We ran r2SCAN on K2NaTaSe6 (P-42m, #111) and found that its calculated minimum direct band gap is 1.18 eV.

When KGeOsO5 (C2/c, #15) is calculated with r2SCAN, the calculated minimum direct band gap is 1.06 eV.

When AgAuI4 (P2_1/c, #14) is calculated with HSE06+D3, the calculated minimum direct band gap is 0.70 eV and the ρ is 7.10 g/cm³.

As measured, Li3As (hexagonal, P63/mmc) has a density of 2.42 g/cm³ (calculated from crystal structure). We ran HSE06 on Li3As (trilithium arsenide) (Fm-3m, #225) and found that its calculated minimum direct band gap is 3.29 eV and its ρ is 2.82 g/cm³.

We ran HSE06 on AgFeCl3 (C222_1, #20) and found that its calculated minimum direct band gap is 3.53 eV.

When Na2CrO4 (sodium chromate(VI)) (Cmcm, #63) is calculated with HSE06, the calculated minimum direct band gap is 4.28 eV.

When Hg2MoSe2 (P6_3/mmc, #194) is calculated with HSEsol, the calculated minimum direct band gap is 0.94 eV, the ρ is 9.98 g/cm³ and the E_compound − E_competing phases is 28 meV per atom.

In the lab, NaSnAs (P63mc) shows a smallest direct gap of 0.76 eV (powder, diffuse reflectance). We ran PBE on NaSnAs (P63mc) and found that its calculated minimum direct band gap is 0.56 eV.

When LiCuS (P-43m, #215) is calculated with HSE06, the calculated minimum direct band gap is 2.52 eV, the ρ is 3.90 g/cm³ and the E_compound − E_competing phases is 19 meV per atom.

When RbSr(CO3)F (P-6m2, #187) is calculated with HSE06, the calculated minimum direct band gap is 5.88 eV, the ρ is 3.55 g/cm³ and the E_compound − E_competing phases is -18 meV per atom.

When ordered LiHgOBr0.5Cl0.5 (Pmma, #51) is calculated with PBE, the calculated minimum direct band gap is 1.48 eV.

We ran HSE06 on LuBi(BO3)2 (C2/m, #12) and found that its calculated minimum direct band gap is 5.14 eV.

When post-perovskite NaZnF3 (Cmcm) is calculated with HSE06, the calculated minimum direct band gap is 6.88 eV, the ρ is 4.16 g/cm³ and the E_compound − E_competing phases is 18 meV per atom.

When CsPbF3 (Pm-3m) is measured, the density is 6 g/cm³. When cubic CsPbF3 (Pm-3m) is calculated with PBE0, the calculated minimum direct band gap is 4.60 eV, the calculated band-gap energy (incl. SOC) is 3.47 eV, the ρ is 5.72 g/cm³ and the E_compound − E_competing phases is 9 meV per atom.

We ran HSE06 on ordered Sn0.5Ge0.5Se (P2_1/m, #11) and found that its calculated minimum direct band gap is 1.50 eV.

We ran HSE06 on Rb2HgS2 (I4/mmm, #139) and found that its calculated minimum direct band gap is 3.08 eV.

When BaPdS2 (Cmcm, #63) is calculated with HSE06, the calculated minimum direct band gap is 1.18 eV.

When KAcSn2O6 (I-42m) is calculated with HSE06, the calculated minimum direct band gap is 3.24 eV.

When FeTaO4 (iron orthotantalate) (P2/c, #13) is calculated with r2SCAN+U, the calculated minimum direct band gap is 3.03 eV.

We ran HSE06 on ZnSnN2 (zinc tin nitride) (Pmc2_1, #26) and found that its calculated minimum direct band gap is 1.29 eV.

When In3TiCl2F4 (P4/mmm, #123) is calculated with r2SCAN+U, the calculated minimum direct band gap is 0.66 eV.

When MnCuP (P4_222, #93) is calculated with HSE06, the calculated minimum direct band gap is 1.25 eV and the ρ is 5.33 g/cm³.

When NaMnAsPO7 (P1, #1) is calculated with r2SCAN, the calculated minimum direct band gap is 1.27 eV.

We ran r2SCAN on MgAs2O6 (P-31m, #162) and found that its calculated minimum direct band gap is 4.19 eV.